crystal, space group, measured, method, remark, result
monoclinic Cr3Se4, -, "density = 5.818 g/cm³ (monoclinic, NiAs-related, X-ray density, X-ray diffraction), b = 3.607 Å (diffraction, on the paper's own axes)", PBE, -, crystal density 5.600 g/cc; ⟨dNN⟩ 2.547 Å; lattice parameter a 13.32 Å; b-axis length 3.672 Å; lattice parameter c 6.432 Å; conventional unit-cell parameter β 117.2 °
Mn3FePt12, "P4/mmm, tetragonal", -, LDA, -, DOS near EF (about ±0.4 eV) 0.903 states/eV per atom; spin polarisation near the Fermi level 13.61 %; maximum site-projected spin moment 3.565 Bohr magnetons
Mg2LaTaO6, "R-3, rhombohedral", -, MACE-MPA-0+D3(BJ) (machine-learned potential), without LO-TO splitting, top zone-centre optical mode 754 1/cm
bcc V, -, -, SCAN, -, DOS near EF (about ±0.2 eV) 1.700 states/eV per atom; average band velocity magnitude at EF 4.109 10⁵ m/s